half-Heusler YNiSb | DFT (r2SCAN) | E_f: -1.0 eV/atom
low-temperature phase MnBi (P6₃/mmc, No. 194) | DFT (r2SCAN) | E_f: 0.0 eV/atom; vs observed: formation enthalpy = -20.1 kJ/mol (NiAs type, 298 K)
Na₂Li₂PbO₄ (Cmcm, No. 63) | DFT (r2SCAN) | E_f: -1.6 eV/atom
CaGdCrO₄ (Aem2, No. 39) | DFT (r2SCAN) | E_f: -3.1 eV/atom
Lu₄B₂O₉ (P2₁/c, No. 14) | hybrid DFT (HSE06) | E_f: -3.3 eV/atom
LiLaSiS₄ (Ama2, No. 40) | DFT (PBE) | E_f: -1.4 eV/atom
LiSrSb (Pnma, No. 62) | HSEsol | E_f: -1.1 eV/atom
Ni₂ZrSb (P6₃/mmc, No. 194) | DFT (PBE) | E_f: -0.6 eV/atom
BaV₂O₆ (C2/m, No. 12) | r2SCAN+rVV10 | E_f: -2.8 eV/atom; vs observed: BaV2O6 (C222): formation enthalpy = -2280 kJ/mol (298 K, thermochemical tables)
CsSrVO₄ (P2₁/m, No. 11) | DFT (PBE) | E_f: -2.6 eV/atom
AgInF₄ (I4₁/amd, No. 141) | DFT (r2SCAN) | E_f: -2.2 eV/atom
K₂InH₂(BH₄) (P2₁/m, No. 11) | r2SCANh | E_f: -0.3 eV/atom
Cs₃ScCl₆ (P2₁/c, No. 14) | r2SCAN+rVV10 | E_f: -2.5 eV/atom
TiNiAs (P6̄2m, No. 189), non-spin-polarized | DFT (r2SCAN) | E_f: -0.8 eV/atom
K₃Ag₃F₁₃ (P1, No. 1) | r2SCAN+rVV10 | E_f: -1.8 eV/atom
La₂AlO₃N (P4/nmm, No. 129) | DFT (r2SCAN) | E_f: -3.0 eV/atom